r²SCAN gives W2NiRu (Pmmn) a volume of 13.9 Å³/atom.

r²SCAN predicts that YZn3P3 (P63/mmc) has a volume of 19.4 Å³/atom.

GGA-PBEsol predicts that Sr2Ir (I4/mcm) has a volume of 28.6 Å³/atom.

HSE predicts that Lu2CoMnO6 (P21/c) has a volume of 10.6 Å³/atom.

HSE predicts that Ca2Ge3O8 (C2/m) has a volume of 11.6 Å³/atom.

r²SCAN predicts that TiVMo (P3m1) has a volume of 15.2 Å³/atom.

r²SCAN+rVV10 gives NaCd30MoTe24Se8 (Cmm2) a volume of 32.9 Å³/atom.

r²SCAN predicts that YNi6Ga4 (P-6m2) has a volume of 13.5 Å³/atom.

r²SCAN predicts that Ti3Ta3C5 (Cm) has a volume of 11.6 Å³/atom.

r²SCAN gives La2Tl (Pnma) a volume of 33.3 Å³/atom.

r²SCAN gives Cu18Au6TlTe (Amm2) a volume of 14.6 Å³/atom.

r²SCAN predicts that Li4CaGd4Mg3Si4O16F8 (P1) has a volume of 11.3 Å³/atom.

HSE gives Cu12Zn6Ge5TeSe24 (C2) a volume of 22.6 Å³/atom.

r²SCAN+rVV10 gives lithium tetrasilicate (Pbcn) a volume of 12.0 Å³/atom.

HSE predicts that BeGaB3O7 (Pnna) has a volume of 7.5 Å³/atom.

r²SCAN+rVV10 predicts that LiSbTe2 (P-3m1) has a volume of 28.2 Å³/atom.

r²SCAN predicts that Nb5N6 (C2/m) has a volume of 11.2 Å³/atom. As measured, Nb5N6 (P63/mcm) has a volume of 11.02 Å³/atom (diffraction).

r²SCAN gives KLaO2 (P63/mmc) a volume of 18.6 Å³/atom. Experimentally, KLaO2 (R-3m) has a volume of 18.49 Å³/atom (diffraction).

r²SCAN predicts that Tl2InCr2HfSe8 (C2/m) has a volume of 27.3 Å³/atom.

r²SCAN predicts that Ba2CaThH2O4 (P21/c) has a volume of 17.9 Å³/atom.

r²SCAN gives Cs3Ti8O16 (C2/m) a volume of 15.0 Å³/atom.

r²SCAN+rVV10 gives Sr4AcAsSe4 (P4/nmm) a volume of 31.1 Å³/atom.

r²SCAN+rVV10 predicts that LiSiSe2 (P2/c) has a volume of 22.0 Å³/atom.

r²SCAN gives Y2C2Te (C2/m) a volume of 19.9 Å³/atom.